With r²SCAN with independent particles and HSE06's gap, where absorption reaches 1 per μm, we obtain for ZrCuRbS₃ (space group Cmcm) (at the r2SCAN geometry) a theoretical optical band gap of 1.54 eV. Experimentally, ZrCuRbS3 (Cmcm) has a band gap of 1.44 eV (diffuse reflectance).
With G0W0 and the Wannier-Mott model, for the lowest exciton, which may be dark or indirect, we obtain for wurtzite CdS (space group P6₃mc) (geometry optimized at the r²SCAN+rVV10 level) (remark: with the binding by the Wannier–Mott model) a theoretical optical band gap of 2.43 eV. As measured, it has a band gap of 2.42 eV (wurtzite, at Γ).